Within r²SCAN, Pt2CuGa (P4/mmm) is found to have a volume of 14 Å³/atom. Within r²SCAN, Ba2(BH4)P (R3m) is found to have a volume of 19 Å³/atom. YFeO3 (P63/mmc) was studied in r2SCAN+U, where its volume equals 13 Å³/atom. In the lab, YFeO3 (Pnma) shows a volume of 11.19 Å³/atom (diffraction). Within r²SCAN, CaThTe3 (C2/m) is found to have a volume of 39 Å³/atom. Within r²SCAN, Pt5Si2 (I4/mcm) is found to have a volume of 15 Å³/atom. CsGdO2 (P63/mmc) was studied in r²SCAN, where its volume equals 19 Å³/atom. Within r²SCAN, CaLa2S3F2 (R-3m) is found to have a volume of 21 Å³/atom. Within r2SCAN+rVV10, IrB2 (I4/mmm) is found to have a volume of 9 Å³/atom. B1 RbF was studied in r²SCAN, where its volume equals 22 Å³/atom. Experimentally, it has a volume of 22.43 Å³/atom (diffraction). Sr9Ti8GeO27 (R-3) was studied in r²SCAN, where its volume equals 12 Å³/atom. Within HSE06+D3, ZnIn2TeS3 (P2/m) is found to have a volume of 24 Å³/atom. Within vdW-DF3-opt2, Ac2BiI2 (R-3m) is found to have a volume of 43 Å³/atom. Hg2Mo2O7 (P2/c) was studied in r²SCAN, where its volume equals 15 Å³/atom. HgInGaS4 (I-4) was studied in r²SCAN, where its volume equals 24 Å³/atom. NeArAs4O6 (Cm) was studied in vdW-DF3-opt2, where its volume equals 19 Å³/atom. Within r2SCAN+rVV10, KLuSnO4 (Pnma) is found to have a volume of 14 Å³/atom. Within r2SCAN+rVV10, cubic Na3SbSe4 (I-43m) is found to have a volume of 26 Å³/atom. Experimentally, it has a volume of 26.38 Å³/atom (diffraction). LaInI (R-3m) was studied in r²SCAN, where its volume equals 38 Å³/atom. Within HSE06+D3, Li2SnS3 (C2/c) is found to have a volume of 17 Å³/atom. Experimentally, it has a volume of 18.06 Å³/atom (296 K, diffraction). La2O2Se (P-3m1) was studied in r2SCAN+rVV10, where its volume equals 21 Å³/atom. When it is measured, the volume is 20.44 Å³/atom (diffraction). Within rev-vdW-DF2, LaTeI (Pmmn) is found to have a volume of 43 Å³/atom. Within r²SCAN, Cs2NaCaF5 (Pmmm) is found to have a volume of 20 Å³/atom. ScCu4Al8H (I4/mmm) (spin polarization neglected) was studied in r²SCAN, where its volume equals 14 Å³/atom. Within r²SCAN, Ir3Ge7 (Im-3m) is found to have a volume of 16 Å³/atom. BaZn2Cl6 (P-31m) was studied in r2SCAN+rVV10, where its volume equals 26 Å³/atom. β-ThCl4 was studied in r2SCAN+rVV10, where its volume equals 27 Å³/atom. In the lab, it shows a volume of 26.98 Å³/atom (diffraction). Within r2SCAN+rVV10, MgZnO2 (I41/amd) is found to have a volume of 9 Å³/atom. Within r²SCAN, NdPt3Si (P4mm) is found to have a volume of 18 Å³/atom. Zr2SnH3 (P-3m1) was studied in r²SCAN, where its volume equals 13 Å³/atom. Within r2SCAN+rVV10, PbSnF6 (R-3) is found to have a volume of 13 Å³/atom. Within r²SCAN, Ga4Zr3Sn4O20 (C2/m) is found to have a volume of 12 Å³/atom. Within r²SCAN, CdRh2Se4 (Fd-3m) is found to have a volume of 22 Å³/atom.